Computed values

[SevenNet-l3i5 (machine-learned potential)] ordered Hf0.2Ti0.8N in R-3m, +1.5% uniaxial strain along [11-20]: energy difference ΔE with respect to the unstrained lattice = 2.206 meV/atom, uniaxial stress (tension positive) = 4.678 GPa
[SCAN] C1 Ge2 Pb1 in P3m1: theoretical electronic band gap = 0.00 eV
[LDA] hafnium silicate (HfSiO4) in Ima2: volume per atom = 24.6 A^3/atom [experimental value: HfSiO4 (I41/amd): volume = 10.73 Å³/atom (diffraction)]
[r2SCAN] Ge2 Sn1 Te3 in Cm: volume per atom = 29.7 A^3/atom